DFT results

Cu2O24P6TeTi3 (R3, No. 146)
functional: r2SCAN
cell volume per atom: 12.7 Å^3/atom

palladium ditelluride (PdTe2) (Pa-3, No. 205)
functional: PBE
cell volume per atom: 24.9 Å^3/atom
measured: PdTe2 (P-3m1): volume 23.90 Å³/atom (113 K, diffraction)

Al2As2Cs2O7 (Imm2, No. 44)
functional: PBEsol
cell volume per atom: 18.8 Å^3/atom

MoTaW (Fmm2, No. 42)
functional: LDA
cell volume per atom: 15.9 Å^3/atom